Simulation summary

Experimentally, NiSi (Pnma) has a volume of 12.10 Å³/atom (diffraction). With PET-OMAD-S (machine-learned potential), we obtain for B20 NiSi (space group P2₁3) a volume per atom of 11.2 Å³ per atom.
Calculations on trigonal Br₃Cl₃Na₂Th (space group P31m) with DFT (LDA) (remark: doubtful) yield a hole effective mass (harmonic mean over directions) of 2.036 m_0.
With DFT-PBEsol, we obtain for tetragonal Hf₂IrPd (space group I4/mmm) a heat of formation of -0.78 eV/atom.
Calculations on CaZnSi (space group P63/mmc) with PBEsol+SOC yield a mean density of states in a window of roughly ±0.2 eV centred on E_F of 0.249 states/eV per atom.
Calculations on CaPb2Br2Cl4 (space group Cm) with DFT-r2SCAN (remark: doubtful: it includes the strain energy of another functional's geometry) yield an enthalpy of mixing ΔH_mix from the C2/m end members CaPb₂Br₆ and CaPb₂Cl₆ of -0.131 meV atom⁻¹.
Calculations on α-SnS (space group Pnma) with PET-MAD-S 1.6 (machine-learned potential) yield a lowest q = 0 optical phonon frequency ν_opt (minus sign if imaginary) of 33.62 cm-1.
Experiment gives O2Sn (P42/mnm) a highest zone-centre phonon of 781 cm⁻¹ (Raman). With DFT-HSE06, we obtain for monoclinic O₂Sn (space group P2₁/c) (remark: without LO-TO splitting) a highest Γ-point phonon frequency of 707 cm-1.
With DFT-PBEsol, we obtain for orthorhombic Ba₂O₃Sr (space group Cmcm) (P = 1.5 GPa) a calculated energy gap of 2.55 eV.